DFT results

Crystal	Symmetry	Method	Result	experiment
CdIn4Sb4S	Cm	HSE06	calculated direct gap Eg^dir 0.47 eV; calculated electronic band gap Eg with SOC included 0.31 eV	-
monoclinic perovskite bismuth scandate	-	HSE06	calculated direct gap Eg^dir 4.05 eV	-
pyrite-type MgSe2	Pa-3	HSE06	calculated direct gap Eg^dir 2.92 eV; D_calc 4.49 g/cc; energy relative to competing phases -15 meV/atom	-
AgBi5Nb4O18	Cm	HSE06	calculated direct gap Eg^dir 3.83 eV	-
Ba3Lu4O9	R32	HSE06	calculated direct gap Eg^dir 4.72 eV	Ba3Lu4O9 (R3): band gap = 5.64 eV (powder, diffuse reflectance)
Rb2Sn(SeO4)2	R-3m	HSE06	calculated direct gap Eg^dir 4.84 eV; calculated electronic band gap Eg with SOC included 4.38 eV	-
CaFe2O4-type strontium yttrium oxide	-	HSE06	calculated direct gap Eg^dir 5.30 eV	band gap = 6.1 eV (vacuum-ultraviolet reflectance)
BaGa2Ge2O8	C2/c	HSE06	calculated direct gap Eg^dir 5.34 eV	-